First-principles data

K2Na2HfTe4 (C222) | HSE (remark: without LO-TO splitting) | highest optical phonon frequency at Γ 219 1/cm
ZrNi2Si2 (I4/mmm) | r2SCAN+rVV10 | formation energy -0.86 eV per atom
LaZnGe (P6/mmm) | r²SCAN | volumetric mass density 6.574 g/cm^3 | nearest-neighbor distance averaged over all atoms 2.808 Å | unit-cell parameter a 4.490 Å | c-axis lattice parameter 8.014 Å | avg. NN distance at the Zn site (3 neighbors) 2.592 Å
Ga4SiO8 (C2/m), +4.5% biaxial strain in the (001) plane | GGA-PBEsol | εs 32.5
ZrGe2CuN (P4/mmm) | r²SCAN | average volume per atom 15.6 Å³ per atom
Sc3GaO6 (R-3) | r2SCAN+D3(BJ) | average volume per atom 11.3 Å³ per atom
Lu2N (R-3m), in the Y2N lattice | rVV10 | nearest-neighbor distance averaged over all atoms 2.436 Å | avg. NN distance at the Lu site (3 neighbors) 2.436 Å
Sr3CaTe4 (Cmmm) | GGA-PBEsol | average volume per atom 34.9 Å³ per atom
Cu2CdTiS4 (I-42m), uniaxial [100] strain of -1.5%, laterally clamped | r2SCAN50 | calculated smallest valence-to-conduction band gap at the same k-point 4.827 eV
antifluorite sodium sulfide | vdW-DF-C09 | average volume per atom 23.3 Å³ per atom; vs observed: volume = 23.39 Å³/atom (diffraction)
InGa3As4 (Cm) | optB88-vdW | average volume per atom 25.6 Å³ per atom
TaZr2CN2 (Imm2) | r²SCAN | electronic DOS in a window of about ±0.2 eV centered on the Fermi energy 0.302 states/eV per atom | polarization-averaged intraband plasma energy 6.962 eV | ρ0λ averaged over transport directions 8.926 10⁻¹⁶ Ω m²